Calculated properties

Within r2SCAN meta-GGA, trigonal KInSe<sub>2</sub> in P-3m1 is found to have a V/N of 27.4 Å³ per atom. Measurements on KInSe2 (C2/c) find a volume of 31.17 Å³/atom (diffraction).

rhombohedral Pd<sub>4</sub>Ag<sub>3</sub>Au in R-3m was studied in DFT (PBEsol), where its second-order elastic constant C<sub>33</sub> equals 272.1 GPa, its second-order elastic constant C<sub>44</sub> equals 46.54 GPa, its ω<sub>max</sub>(Γ) of the simulation cell equals 213.5 1/cm, its excess enthalpy over a mechanical mixture of R-3m PdAg and R-3m PdAu equals -11.20 meV atom⁻¹, its Poisson's ratio (Voigt–Reuss–Hill average) equals 0.350 and its isotropic aggregate V<sub>P</sub> equals 4.374 km/s.

HfTi3Zn2 in P4mm was studied in DFT-LDA, where its E<sub>f</sub> equals -0.16 eV atom⁻¹.

monoclinic CdZn<sub>5</sub>SSe<sub>5</sub> in Cm was studied in r2SCAN meta-GGA (remark: without LO-TO splitting), where its top zone-centre optical mode equals 307 1/cm.

CdMg3SeTe3 in R3m (at 2 GPa) was studied in HSE06 hybrid DFT, where its calculated band-gap energy equals 2.26 eV.

TaNiSi in F-43m (+2% biaxial strain in the (001) plane) was studied in TM, where its N(E) within ~0.2 eV of E<sub>F</sub> equals 0.714 states/eV per atom, its mean Fermi speed equals 3.845 10⁵ m/s, its strain energy per atom equals 10.54 meV atom⁻¹ and its mean in-plane stress (negative in compression) equals 5.971 GPa.

Within HSE12s, CoCuAl2 in Imm2 (remark: doubtful: it relaxed to a cell whose proportions differ from the given one's by over 8%) is found to have a N(E) within ~0.2 eV of E<sub>F</sub> of 0.208 states/eV per atom and a mean Fermi speed of 7.532 10⁵ m/s.

Within LDA+SOC, trigonal MgSc<sub>2</sub>GeO<sub>6</sub> in P-3m1 (+1.6% biaxial (0001) strain at constant perpendicular cell length) is found to have a strain energy per atom of 5.932 meV atom⁻¹ and a mean in-plane stress (negative in compression) of 5.057 GPa.

zircon-type ScVO4 in I41/amd was studied in revTPSS, where its calculated smallest direct gap equals 2.773 eV. When it is measured, the optical gap is 3.49 eV (77 K, lowest band of the luminescence excitation spectrum).

monoclinic Hf<sub>2</sub>ZrIr<sub>6</sub>Pt<sub>3</sub> in C2/m (+0.75% (001) biaxial strain) was studied in HSEsol, where its N(E) within ~0.4 eV of E<sub>F</sub> equals 0.320 states/eV per atom, its strain energy per atom equals 3.618 meV atom⁻¹ and its mean in-plane stress (negative in compression) equals 4.964 GPa.

Within PET-OMat-S (machine-learned potential), trigonal Nb<sub>3</sub>Co<sub>2</sub>Cu in P-3m1 is found to have a V/N of 14.6 Å³ per atom.

Within MACE-MPA-0 (machine-learned potential), Sc3Pd2Au in P4/mmm is found to have a lowest zone-center optical phonon frequency (negative if imaginary) of 55.14 1/cm.

orthorhombic LiInSeS in I2<sub>1</sub>2<sub>1</sub>2<sub>1</sub> was studied in rev-vdW-DF2, where its E<sub>f</sub> equals -0.96 eV atom⁻¹.

tetragonal Cs<sub>2</sub>GeCl<sub>2</sub>I<sub>2</sub> in I4/mmm (using the Cs<sub>2</sub>SnCl<sub>2</sub>I<sub>2</sub> cell parameters) was studied in r2SCAN meta-GGA (remark: without LO-TO splitting), where its top zone-centre optical mode equals 140 1/cm.

Within DFT (PBEsol), orthorhombic LaYCu<sub>2</sub>In<sub>6</sub> in Amm2 is found to have a N(E) within ~0.4 eV of E<sub>F</sub> of 0.310 states/eV per atom, an ω<sub>max</sub>(Γ) of the simulation cell of 241.8 1/cm and an excess enthalpy over a mechanical mixture of I4mm LaCuIn<sub>3</sub> and I4mm YCuIn<sub>3</sub> of 3.844 meV atom⁻¹.

Within B3PW91, tetragonal LiScO<sub>2</sub> in I4<sub>1</sub>/amd is found to have a calculated smallest direct gap of 5.967 eV.

Within r2SCAN meta-GGA, trigonal Sc<sub>2</sub>AgGa<sub>3</sub> in P3m1 is found to have a lowest zone-center optical phonon frequency (negative if imaginary) of 105.5 1/cm.

Within r2SCAN meta-GGA, trigonal YZr<sub>3</sub>Al<sub>8</sub> in P3m1 is found to have a V/N of 18.2 Å³ per atom.

Within HSE12s+SOC, BaSrZnAs2 in Cmc21 is found to have a V/N of 29.0 Å³ per atom.

Within v2-sregTM, rhombohedral PbSi<sub>3</sub>Ge<sub>4</sub> in R3m (-2.25% biaxial (0001) strain at constant perpendicular cell length) is found to have a calculated band-gap energy of 0.00 eV.

monoclinic RbTaSI<sub>4</sub> in C2 was studied in HSE06+D3, where its calculated smallest direct gap equals 2.328 eV.

HfZrPtS6 in P3m1 was studied in r2SCAN+D3(BJ), where its V/N equals 21.2 Å³ per atom.

orthorhombic YInO<sub>3</sub> (-1.5% (001) biaxial strain) was studied in r2SCAN+D3(BJ)-ATM, where its V/N equals 12.6 Å³ per atom. As measured, unstrained YInO3 (P63cm) has a volume of 13.86 Å³/atom (diffraction).

rhombohedral InGeSb in R-3m was studied in DFT-LDA, where its V/N equals 30.3 Å³ per atom.